Computed values

We ran HSE06 on a neutral Sc vacancy (V_Sc) in tetragonal As2 Sc1 Y2 (P4/mbm) (30-atom cell, chemical potentials of the pure elements) (remark: doubtful: it includes the strain energy of another functional's geometry) and found that its E_form is 1.76 eV. We ran HISS on the (11-20) surface plane of rhombohedral ordered In0.5Al0.5As0.5Sb0.5 (R3m) (6.5 Å slab) (remark: doubtful: it includes the strain energy of another functional's geometry) and found that its γ_surf is 0.62 J m⁻². We ran HSE06+D3(BJ) on Ga substituting for Sn in SnSSe (P63mc) (1 in 8) (remark: doubtful) and found that its total magnetic moment per cell is 1 μ_B and its highest spin magnetic moment among all atomic sites is 0.218 μ_B. We ran HISS on roquesite (copper indium disulfide) and found that its computed maximum gap around the Fermi energy is 1.940 eV and its computed highest occupied to lowest unoccupied eigenvalue gap is 1.940 eV. Experimentally, it has a band gap of 1.55 eV (chalcopyrite, single crystal, optical absorption). When Zn-site Li (Li_Zn) (next to 4 S) in rhombohedral ordered Mg0.5Zn0.5S0.75Se0.25 (R3m) (1 in every 8 substituted) is calculated with r2SCAN, the substitution energy is 0.73 eV. When the (110) surface plane of tetragonal Au2 Ni1 Zn1 (P4mm) (4.0 Å slab) is calculated with PBEsol+DMFT, the computed band gap is 0.00 eV. We ran HSE06 on Cl substituting for As (site 3 of 4) in ZnAs2 (P21/c) (1 in 16) and found that its computed maximum gap around the Fermi energy is 1.025 eV and its computed highest occupied to lowest unoccupied eigenvalue gap is 1.025 eV. Experiment gives undoped ZnAs2 (monoclinic, P21/c) a band gap of 1.05 eV (exciton optical spectroscopy). When Sn-site Ti (Ti_Sn) in a sheet of Hf1 S6 Sn1 Zr1 (1 in every 4 substituted) is calculated with vdW-DF3-opt2, the ionization potential is 6.75 eV.